Simulation summary

PET-OMat-S+D3(BJ) (machine-learned potential) run on zinc-blende BP [F-43m] finished: average volume per atom = 11.4 Å3/atom; vs experiment: volume = 11.77 Å³/atom (diffraction)
PBEsol run on Pt2Si [I4/mmm], neutral Pt vacancy, 24-atom cell finished: density of electronic states g(E) within roughly 0.4 eV on either side of the Fermi level = 0.315 states/eV per atom
MACE-MPA-0+D3(BJ) (machine-learned potential) run on Ga6AsN5 [P31m], substitutional silicon on the gallium site (SiGa) (site 2 of 3), substitution level 1/18 finished: substitution energy = -0.89 eV
r2SCAN run on sodium copper tungsten oxide Na2CuW2O8 [P-1] finished: net magnetic moment μ = 0.08 Bohr magnetons per atom
vdW-DF-C09 run on L11 PtCu(10-10) surface [R-3m], 6.3 Å slab finished: density of electronic states g(E) within roughly 0.2 eV on either side of the Fermi level = 0.790 states/eV per atom
LDA run on intermetallic MgAg3 [I4/mmm], substitutional copper on the magnesium site (CuMg), substitution level 1/8 finished: density of electronic states g(E) within roughly 0.4 eV on either side of the Fermi level = 0.280 states/eV per atom
PBEsol run on lanthanum yttrium tantalum oxide LaYTa2O8 [Cm] (remark: doubtful) finished: direction-averaged hole mass m_h (harmonic mean) = 5.715 m_e
PBEsol run on Ge13Si [R3m] finished: bulk modulus B = 69 GPa
LDA run on Sn3SSe5 [Cm] finished: electron effective mass = 0.30 m_e
PBE run on tungsten phosphide [P-6m2], neutral missing tungsten atom (VW), 36-atom simulation cell finished: density of electronic states g(E) within roughly 0.4 eV on either side of the Fermi level = 0.404 states/eV per atom
PBEsol run on hafnium tungsten titanium oxide HfW2TiO8 [Cmmm], (010) slab, 6.9 Å slab finished: average nearest-neighbor distance = 1.937 angstrom, film thickness t from the outermost nuclear positions = 6.872 angstrom, closest atom–atom distance = 1.834 angstrom
r2SCAN run on CoPtAl2 [P4/mmm], (110) surface, 8.5 Å film finished: net magnetic moment μ = 0.20 Bohr magnetons per atom
SevenNet-l3i5 (machine-learned potential) run on HfSi2N4 [Cc] finished: average volume per atom = 10.9 Å3/atom
PBEsol run on dimanganese arsenide [P4/nmm], neutral missing manganese atom (VMn) (12-fold site), 24-atom simulation cell finished: mean outward NN displacement Δr around the defect = -0.024 angstrom, max. displacement of host atoms = 0.089 angstrom
MACE-MPA-0 (machine-learned potential) run on MgZnSSe [Pmm2], substitutional arsenic on the selenium site (AsSe), substitution level 1/8 finished: substitution energy = 1.93 eV
SevenNet-l3i5 (machine-learned potential) run on ordered Mg0.5Zn0.5O(11-20) surface [R3m], 4.9 Å slab finished: surface formation energy = 1.12 J m-2
LDA run on SnGe2S3 [P3m1], neutral Ge vacancy (site 2 of 2), 24-atom cell finished: calculated E_LUMO − E_HOMO = 0.000 eV
PBE+D3(BJ) run on ordered In0.5Ga0.5O [R3m], 2D slab, number of layers: 1 (remark: doubtful) finished: ionization potential (IP) = 6.34 eV
HSE06 run on Cd2SO [P-4m2] finished: calculated band gap E_g = 1.04 eV
PBE run on ordered In1.5Al0.5O3 [R3], neutral missing indium atom (VIn) (site 2 of 3), 40-atom supercell, elemental reference states finished: formation energy E_f = 7.38 eV
PET-OMAD-S (machine-learned potential) run on Al4HfZrC5 [Cm], N substituting for C (site 5 of 5), 1 in 15 finished: substitution energy = -2.08 eV
PBE+D4 run on C16 Al2Cu(101) surface, 7.5 Å slab (remark: doubtful: it includes the strain energy of another functional's geometry) finished: surface formation energy = 1.56 J m-2
PBE run on ditantalum silicide(101) surface [I4/mcm], 9.7 Å slab (remark: doubtful: it includes the strain energy of another functional's geometry) finished: surface formation energy = 2.58 J m-2
PBE run on BiSbSe3(100) surface [Pnma], 5.8 Å slab finished: ionization potential (IP) = 5.41 eV